Simulation summary

Crystal; Space group; experimental value; Functional; Remark; net magnetization [μB per atom]
Bi2PdK2; Cmcm; -; r²SCAN; -; 0.00
Cr2CuSe4; C2/m; Cr2CuSe4 (Fd-3m): saturation moment per atom = 0.7186 μB (4.2 K, magnetometry); r²SCAN+rVV10; -; 0.76
Mg2GeSe4; I-42m; -; r²SCAN+rVV10; -; 0.00
LiO3; Imm2; -; r²SCAN; -; 0.00
Heusler MnPd2Sb; -; saturation moment per atom = 1.1 μB (L2_1 Heusler); GGA-PBE; -; 1.08
samarium oxide; P6_3; -; r²SCAN; 4f moments left out; 0.00
Li5Te2I; R3m; -; HSEsol; -; 0.00
γ-lithium iron(III) oxide; I4_1/amd; -; r²SCAN; -; 0.00